{"formula": "NaLiO", "sg": "P4/nmm", "xc": "r2SCAN+rVV10", "density [g/cm³]": 2.59, "energy above competing phases [meV/atom]": 4, "cohesive energy [eV/atom]": 3.56}
{"formula": "Ca5Rh9Pb2B2", "sg": "P-6m2", "xc": "r²SCAN", "theoretical band gap [eV]": 0.00}
{"formula": "MgRuRhH₅", "sg": "P4mm", "xc": "r²SCAN", "density [g/cm³]": 5.61, "cohesive energy [eV/atom]": 3.22, "states at Fermi level [per eV per atom]": 0.215}
{"formula": "TeO₂ (tellurium(IV) oxide)", "sg": "P4₁2₁2", "measured": "TeO2 (orthorhombic, Pbca): formation enthalpy -323 kJ/mol", "xc": "r²SCAN", "energy of formation [eV/atom]": -0.97}
{"formula": "KBaVS₄", "sg": "P2₁/m", "xc": "GGA-PBE", "density [g/cm³]": 2.84, "energy above competing phases [meV/atom]": -53, "cohesive energy [eV/atom]": 4.32}
{"formula": "BeInAlTe₄", "sg": "I4̄", "xc": "HSE", "energy of formation [eV/atom]": -0.50}
{"formula": "CaSbO₂Cl", "sg": "P2₁/m", "xc": "an optimally tuned hybrid (PBE-based)", "tuned share of exact exchange at short range [%]": 40.1, "spread of the Wannier function that it's tuned on [Å²]": 1.69}
{"formula": "β-disodium disulfide", "sg": "P6₃/mmc", "measured": "formation enthalpy -398 kJ/mol for Na2S2, or -1.03 eV/atom (powder, 298.15 K, experimental value quoted from the National Bureau of Standards tables)", "xc": "HSE", "energy of formation [eV/atom]": -0.92}
{"formula": "Na₂SnCl₄", "sg": "Imma", "xc": "r²SCAN", "energy of formation [eV/atom]": -1.64}
{"formula": "CaGeP₂", "sg": "I4̄2d", "xc": "HSE", "theoretical least direct gap [eV]": 2.33, "density [g/cm³]": 3.14, "energy above competing phases [meV/atom]": 85}
{"formula": "α-strontium carbodiimide", "sg": "Pnma", "xc": "r2SCAN+rVV10", "density [g/cm³]": 3.23, "energy above competing phases [meV/atom]": -395, "cohesive energy [eV/atom]": 5.83}
{"formula": "BeTiO₃ (beryllium titanate)", "sg": "R3̄c", "xc": "GGA-PBE", "theoretical band gap [eV]": 2.38}